Computed values

- Pb7SSe5Te (space group R3m), +3% uniaxial strain along [0001]: GW (G0W0 from r2SCAN) calculated Eg 0.5 eV
- 1T-vanadium disulfide: HSE06+D3(BJ) calculated Eg 0.0 eV
- CaMn2O5 (space group Pmmn): DFT-HSE06 calculated Eg 1.5 eV
- gamma-magnesium hydride (space group Pbcn), -0.8% uniaxial strain along [010]: DFT-PBEsol calculated Eg 3.4 eV
- Fr9Bi2Sb (space group Immm), -2.25% biaxial strain in the (010) plane, other dimensions held: DFT-HSE06 calculated Eg 0.3 eV
- ZrCuAl (space group Imma), +3% uniaxial strain along [010]: DFT (LDA) calculated Eg 0.0 eV
- monoclinic Sc₆TeSSe (space group Cm): mBEEF calculated Eg 0.0 eV
- monoclinic iridium tin telluride IrSnTe₄ (space group P2/m), P2/m order with 67% unlike pairs: DFT-PBEsol calculated Eg 0.0 eV
- Nb3Co8Ag (space group P3m1), at 12 GPa: DFT-r2SCAN calculated Eg 0.0 eV
- tetragonal Rb₄NaInLi₂Te₄ (space group I-42m): DFT-HSE06 calculated Eg 1.5 eV
- tetragonal Ag₅SbO₄Se (space group P4/nmm): DFT-r2SCAN (remark: doubtful: the gap is so narrow that the bands may be crossed or inverted) calculated Eg 0.1 eV
- tetragonal ordered LiSn₀.₅Ge₀.₅Se₂ (space group I-42m): DFT-r2SCAN calculated Eg 1.7 eV
- BaCa3O4 (space group Cmmm): HSE12s calculated Eg 4.6 eV
- monoclinic indium titanium selenide In₂TiSe₃ (space group P2₁/m): TPSS calculated Eg 0.0 eV
- K4Cd4As2BiSb (space group I4mm), -1.2% biaxial strain in the (110) plane: DFT-HSE06 calculated Eg 0.6 eV
- monoclinic ordered Zr₀.₂₅Ti₀.₇₅Se₃ (space group Cm), +1% uniaxial strain along [100], other dimensions held: r2SCAN+D3(BJ) calculated Eg 0.3 eV
- SnB2O3F2 (space group P31m): DFT-HSE06 calculated Eg 5.7 eV; vs experiment: band gap 5.1 eV (powder, UV-vis reflectance)
- rhombohedral ordered YTe₀.₅S₀.₅ (space group R-3m): PBEsol+SOC calculated Eg 0.0 eV
- trigonal Li₂CdSTe (space group P3m1), +4.5% biaxial strain in the (0001) plane, other dimensions held: DFT-PBEsol calculated Eg 1.4 eV
- FePd2Ni (space group P2/m): DFT-HSE06 calculated Eg 0.0 eV
- SnO (space group Pnma): DFT-HSE06 calculated Eg 2.2 eV; vs experiment: SnO (P4/nmm): band gap 0.7 eV
- GeH3BCl5PPb (space group P21/m), at 1 GPa: HSE06+D3(BJ) calculated Eg 1.9 eV
- trigonal titanium zirconium tantalum selenide TiZrTaSe₆ (space group P3m1), +1.5% biaxial strain in the (0001) plane: DFT-HSE06 calculated Eg 0.0 eV
- orthorhombic ordered Mg₀.₂Hg₀.₄Zn₀.₄Te (space group C222): M06-HF calculated Eg 5.8 eV